With HSE06@PBE, we obtain for a sheet of In3GaSe4 (P21/m) (2 layers) a computed minimum direct energy gap of 1.779 eV. With GGA-PBE, we obtain for SiGe (C2/c) a computed minimum direct energy gap of 0.669 eV. With HSE06@PBE, we obtain for monoclinic indium germanate a computed minimum direct energy gap of 3.441 eV. In the lab, it shows a band gap of 4.43 eV. Calculations on the (010) facet of Ba$_2$Sn (Pnma) (d$_{slab}$ = 11.1 Å) with HSE yield a computed minimum direct energy gap of 0.480 eV. With LDA (VWN), we obtain for a two-dimensional (2D) nanosheet of gallium(II) sulfide (GaS) (R$\bar{3}$m) (3L) a computed minimum direct energy gap of 1.570 eV. In the lab, GaS (3-layer polytype, R-3m) shows a band gap of 2.55 eV (film, room-temperature photoluminescence). Calculations on the (11$\bar{2}$0) facet of GaAl$_4$As$_5$ (R3m) (d$_{slab}$ = 8.1 Å) with PBE+D3(BJ) yield a computed minimum direct energy gap of 1.491 eV. Calculations on the (11$\bar{2}$0) facet of MgZn$_4$SSe$_4$ (R3m) (d$_{slab}$ = 6.1 Å) with BLYP yield a computed minimum direct energy gap of 2.376 eV. Calculations on 2H-aluminium phosphide with HSE yield a computed minimum direct energy gap of 3.169 eV. As measured, AlP (F-43m) has a smallest direct gap of 3.6 eV (298 K). With GGA-PBE, we obtain for LiAg3Cl4 (C2/m) a computed minimum direct energy gap of 1.500 eV. Calculations on the (11$\bar{2}$0) facet of CdSiCS (P3m1) (d$_{slab}$ = 10.0 Å) with HSE yield a computed minimum direct energy gap of 1.984 eV. Calculations on a (0001) film of MgTiO3 (about 9 Å thick, with Sn for the outermost Ti) with GGA-PBE yield a computed minimum direct energy gap of 2.058 eV. Calculations on a two-dimensional (2D) nanosheet of W$_3$S$_3$TeSe$_2$ (Cm) (2L) with HSE06@PBE yield a computed minimum direct energy gap of 1.161 eV.